Computed values

Within DFT (PBEsol), LaPd3B (Pm-3m) (at 4 GPa) is found to have a volume per atom of 16.0 A^3/atom. Experimentally, LaPd3B (Pm-3m) at ambient pressure has a volume of 15.13 Å³/atom (diffraction).
Janus SnSSe (-1.6% isotropic strain within the (0001) plane) was studied in PBE+D3, where its volume per atom equals 24.3 A^3/atom.
Within DFT (PBE), HfNi2Si2 (I4/mmm) (-0.8% isotropic strain within the (001) plane) is found to have a volume per atom of 13.5 A^3/atom.
Within DFT (PBE), ordered InGa0.5Al0.5Se3 (R3) is found to have a volume per atom of 24.1 A^3/atom.
AlAsO4 (I-4) (-0.8% biaxial strain in the (001) plane) was studied in DFT (PBE), where its volume per atom equals 16.4 A^3/atom. Measurements on unstrained AlAsO4 (P3121) find a volume of 13.68 Å³/atom (diffraction).
ordered Ba0.5Sr0.5Hf0.5Ti0.5O3 (Pmmm) was studied in DFT (PBEsol), where its volume per atom equals 13.1 A^3/atom.
PtCoPd (I4mm) was studied in DFT (PBE), where its volume per atom equals 14.1 A^3/atom.
Within DFT (PBE), LaPbP (P-6m2) is found to have a volume per atom of 27.5 A^3/atom.
Within DFT (PBE), Li4Au3Cu3Ge2 (Cm) is found to have a volume per atom of 16.8 A^3/atom.
ordered GeS0.25Se0.75 (Pmm2) was studied in rev-vdW-DF2, where its volume per atom equals 22.5 A^3/atom.
NbS2 (P-3m1) was studied in GFN1-xTB (tight binding), where its volume per atom equals 15.3 A^3/atom.
GaAl2As2Sb (P3m1) was studied in DFT (PBEsol), where its volume per atom equals 24.9 A^3/atom.
Within rSCAN, TaAl (P4/mmm) ([001] axis strained uniaxially by -1%) is found to have a volume per atom of 16.5 A^3/atom.
Ni2ZnO4 (I41/a) was studied in DFT (PBEsol), where its volume per atom equals 9.7 A^3/atom.
Within DFT (PBEsol), corundum (Al2O3) (at 12 GPa) is found to have a volume per atom of 8.2 A^3/atom. In experiments on Al2O3 (R-3c) at ambient pressure, the volume is 8.49 Å³/atom (diffraction).
ordered Al0.25Ga0.75P (P-43m) (+1.2% isotropic strain within the (001) plane) was studied in PET-MAD-S 1.6 (machine-learned potential), where its volume per atom equals 20.6 A^3/atom.